- BiTaO₄ (#36): r2SCANh theoretical bandgap energy 4.02 eV; vs measured: BiTaO4 (P-1): band gap = 2.77 eV (powder, UV-visible diffuse reflectance)
- KFeO₃ (#148): DFT (r2SCAN) theoretical bandgap energy 1.51 eV
- GaRhI₆ (#22): hybrid DFT (HSE06) theoretical bandgap energy 1.71 eV
- Cs2LiVS4 (Fddd): hybrid DFT (HSE06) theoretical bandgap energy 2.62 eV
- Na₅InO₄ (#111): hybrid DFT (HSE06) theoretical bandgap energy 3.02 eV
- MnO2 (R-3m): hybrid DFT (HSE06) theoretical bandgap energy 3.68 eV; vs measured: MnO2 (pyrolusite, P42/mnm): band gap = 0.25 eV
- In₂ZrF₆ (#164): hybrid DFT (HSE06) theoretical bandgap energy 1.67 eV
- rock-salt CdS (Fm-3m): DFT (r2SCAN) theoretical bandgap energy 0.75 eV; vs measured: CdS (P63mc): band gap = 2.42 eV
- FeZrTe (F-43m): hybrid DFT (HSE06) theoretical bandgap energy 1.79 eV
- Li₄NbS₂Cl₃ (#194): hybrid DFT (HSE06) theoretical bandgap energy 1.43 eV
- Nb5Rh3N (P63/mcm): DFT (r2SCAN) theoretical bandgap energy 0.00 eV
- LiBiBr₆ (#149): HSEsol theoretical bandgap energy 1.20 eV
- SbNH₃Cl₅ (#1): optB86b-vdW theoretical bandgap energy 3.17 eV
- Re2FeB2 (Immm), no spin: DFT (r2SCAN) theoretical bandgap energy 0.00 eV
- Li2WO4 (P21/c): hybrid DFT (HSE06) theoretical bandgap energy 6.86 eV; vs measured: Li2WO4 (R-3): optical gap = 3.5 eV (indirect-transition Tauc fit, Kubelka-Munk Tauc plot)
- CuReO₄ (#9): DFT (r2SCAN) theoretical bandgap energy 1.32 eV
- ZnTaO3F (Pc): B3LYP theoretical bandgap energy 5.88 eV
- RbBrF6 (R-3m): DFT (r2SCAN) theoretical bandgap energy 4.18 eV
- LiAuF4 (C2/c): DD-r2SCANH with spin-orbit coupling theoretical bandgap energy 6.76 eV
- GeAsSe (P2221): hybrid DFT (HSE06) theoretical bandgap energy 2.12 eV
- BaAu₇As (#59): DFT (r2SCAN) theoretical bandgap energy 0.00 eV
- LiLuZnAs₂ (#156): hybrid DFT (HSE06) theoretical bandgap energy 0.94 eV
- Cs2NaAlF6 (Fm-3m): hybrid DFT (HSE06) theoretical bandgap energy 9.04 eV
- Th₅OsAs₄ (#129): DFT (PBE) theoretical bandgap energy 0.00 eV